Calculated properties

NiZnSn2 (space group P-3m1, No. 164) was studied in GGA-PBE, where its density of states within about 0.2 eV of the Fermi level equals 0.386 states/eV per atom and its mean Fermi velocity equals 8.865 10⁵ m/s. When NiFe (alloy, Fm-3m) is measured, the ordered moment is 2.6 μB (for Fe, neutron diffuse scattering). NiFe (space group R-3m, No. 166) was studied in LDA, where its density of states within about 0.2 eV of the Fermi level equals 0.962 states/eV per atom, its mean Fermi velocity equals 3.391 10⁵ m/s, its spin polarisation near the Fermi level equals -38.18 % and its largest spin moment on one atom equals 2.369 μB. Within r²SCAN, TiNbRu4Al2 (space group R-3m, No. 166) is found to have a density of states within about 0.2 eV of the Fermi level of 0.543 states/eV per atom. Within GGA-PBEsol, MnAuZn2(110) (space group P4/mmm, No. 123) (5.9 Å thick film) is found to have a density of states within about 0.2 eV of the Fermi level of 0.639 states/eV per atom, a spin polarisation near the Fermi level of -21.09 % and a largest spin moment on one atom of 3.380 μB. Within GGA-PBE, LiBeIrCu(110) (space group F-43m, No. 216) (5.9 Å thick film) is found to have a density of states within about 0.2 eV of the Fermi level of 0.415 states/eV per atom. Within GGA-PBE, Mo(110) (15.6 Å thick film) is found to have a density of states within about 0.2 eV of the Fermi level of 0.791 states/eV per atom. Within LDA, CoAg (space group R-3m) is found to have a density of states within about 0.2 eV of the Fermi level of 1.276 states/eV per atom, a mean Fermi velocity of 2.906 10⁵ m/s, a spin polarisation near the Fermi level of -76.34 % and a largest spin moment on one atom of 1.722 μB. Within LDA, Heusler MnNi2Sb(110) (6.3 Å thick film) is found to have a density of states within about 0.2 eV of the Fermi level of 0.709 states/eV per atom, a spin polarisation near the Fermi level of -15.89 % and a largest spin moment on one atom of 4.129 μB. A (110)-oriented film of Au (ca. 13 Å thick) was studied in GGA-PBEsol, where its density of states within about 0.2 eV of the Fermi level equals 0.288 states/eV per atom. ScHf5(10-10) (space group P-62m, No. 189) (14.3 Å thick film) was studied in GGA-PBE, where its density of states within about 0.2 eV of the Fermi level equals 0.787 states/eV per atom. Within LDA, a (001)-oriented film of Fe3Ni2 (approximately 13 Å in thickness, {100}-oriented with respect to the parent tetragonal axes) is found to have a density of states within about 0.2 eV of the Fermi level of 1.152 states/eV per atom, a spin polarisation near the Fermi level of -26.86 % and a largest spin moment on one atom of 2.442 μB. Within GGA-PBE, hexagonal close-packed Y(11-20) (9.0 Å thick film) is found to have a density of states within about 0.2 eV of the Fermi level of 1.920 states/eV per atom. Within WC, NaTl-type LiAl(110) (11.2 Å thick film) is found to have a density of states within about 0.2 eV of the Fermi level of 0.244 states/eV per atom. ZrTiN2(010) (space group Pmmn, No. 59) (8.8 Å thick film) was studied in GGA-PBE, where its density of states within about 0.2 eV of the Fermi level equals 0.415 states/eV per atom. Fe3Ge(0001) (space group P6_3/mmc, No. 194) (8.1 Å thick film) was studied in LDA, where its density of states within about 0.2 eV of the Fermi level equals 1.249 states/eV per atom, its spin polarisation near the Fermi level equals 10.27 % and its largest spin moment on one atom equals 1.796 μB. The (11-20) surface of Co2NiSi6 (space group P-3m1) (5.7 Å film) was studied in GGA-PBE, where its density of states within about 0.2 eV of the Fermi level equals 0.539 states/eV per atom. A 2D sheet of HfTiS2Se2 (space group Pm, No. 6) (1L) was studied in PBE+D3(BJ) (remark: doubtful), where its density of states within about 0.2 eV of the Fermi level equals 0.122 states/eV per atom. FeB-type YNi(001) (10.8 Å thick film) was studied in GGA-PBE, where its density of states within about 0.2 eV of the Fermi level equals 0.637 states/eV per atom. Within GGA-PBE, the (100) surface of Y3Ag2 (space group P4/mbm) (8.3 Å film) is found to have a density of states within about 0.2 eV of the Fermi level of 1.344 states/eV per atom. ZrTi2C (space group P6_3/mmc, No. 194) was studied in PW91, where its density of states within about 0.2 eV of the Fermi level equals 0.652 states/eV per atom. NbWCr2N2(100) (space group P4/nmm, No. 129) (7.5 Å thick film) was studied in GGA-PBE (remark: doubtful), where its density of states within about 0.2 eV of the Fermi level equals 0.811 states/eV per atom. Within GGA-PBE, PdPt2Ni(110) (space group Pmmm, No. 47) (8.9 Å thick film) is found to have a density of states within about 0.2 eV of the Fermi level of 1.686 states/eV per atom, a spin polarisation near the Fermi level of -39.41 % and a largest spin moment on one atom of 0.885 μB. Within GGA-PBEsol, MnReGe2(001) (space group P2_1, No. 4) (9.6 Å thick film) is found to have a density of states within about 0.2 eV of the Fermi level of 0.652 states/eV per atom, a spin polarisation near the Fermi level of -4.80 % and a largest spin moment on one atom of 2.622 μB. δ′-NbN(10-10) (10.1 Å thick film) was studied in WC, where its density of states within about 0.2 eV of the Fermi level equals 0.397 states/eV per atom.